Computed values

InB3N2As2 (R3m), at 12 GPa by LDA (remark: doubtful: the gap is so narrow that the bands may be crossed or inverted) -> calculated direct band gap 0.062 eV
V2CO (P4/mmm) by PBE (remark: not the ground state) -> mass density 5.883 g/cm^3, avg. NN distance rNN 2.085 Å, unit cell dimension a 2.948 Å, cell parameter along the c axis 4.219 Å, average nearest-neighbor distance at the 6-coordinate O site 2.093 Å
ordered In0.5Ga0.5Bi (P4/mmm), +3% biaxial strain in the (001) plane by PBE -> cell volume per atom 29 Å^3/atom
SnC3 (P-4m2), -0.8% uniaxial strain along [001] by PBE -> energy relative to the unstrained structure 0.927 meV/atom, σ (uniaxial, tension positive) -3.357 GPa
14H-SiC (P3m1), +1.5% biaxial strain in the (10-10) plane by GLLB-SC -> calculated direct band gap 4.083 eV [measured: unstrained SiC (3C, F-43m): smallest direct gap 6.0 eV (298 K)]
Ge2SiN4 (P2_1/m), +1.6% biaxial strain in the (001) plane by LDA -> calculated electronic band gap 2.9 eV
BaPbSn2O6 (I4mm) by PBEsol -> mass density 8.084 g/cm^3, avg. NN distance rNN 2.179 Å, unit cell dimension a 5.814 Å, cell parameter along the c axis 8.238 Å, average nearest-neighbor distance at the 5-coordinate Sn site 2.055 Å
hcp Ta by PBEsol -> electronic density of states near the Fermi level (within about 0.2 eV) 1.249 states/eV per atom, total energy with respect to the body-centered cubic phase 291.0 meV/atom
cubic SrTiO3, +3% biaxial strain in the (001) plane by PET-OMat-S (machine-learned potential) (remark: without LO-TO splitting) -> maximum zone-center phonon frequency (no LO-TO splitting) 506 cm⁻¹ [measured: unstrained SrTiO3 (cubic perovskite, Pm-3m): highest zone-centre phonon 546.1 cm⁻¹ (single crystal, 300 K, FTIR reflectivity)]
rocksalt LaSb (Fm-3m), +1% biaxial strain in the (001) plane by r²SCAN -> energy relative to the unstrained structure 3.052 meV/atom, mean biaxial stress (tension positive) 1.350 GPa
Ru7Co (Pmmm), +2.4% biaxial strain in the (001) plane by LDA -> calculated electronic band gap 0.0 eV
Si8C3Ge5 (Cm), +1.2% biaxial strain in the (001) plane by PBEsol (remark: doubtful) -> energy relative to the unstrained structure 2.574 meV/atom
Ba4FeNiO8 (Pc), +2.25% biaxial strain in the (001) plane, other dimensions held by PBE -> magnetic moment per atom 0.4 μB/atom
AgCu3Ni2Sn2 (R3m), at 2.5 GPa by PBE -> cell volume per atom 15 Å^3/atom
GdZn2 (P6/mmm), at 3 GPa by PBEsol -> magnetic moment per atom 2.5 μB/atom
zincblende Si0.5Ge0.5 (F-43m) by PBEsol -> unit cell dimension a 5.538 Å, mass density 3.939 g/cm^3, avg. NN distance rNN 2.398 Å, min. Ge–1NN distance 2.398 Å, longest Ge–X distance (X = first-shell neighbor) 2.398 Å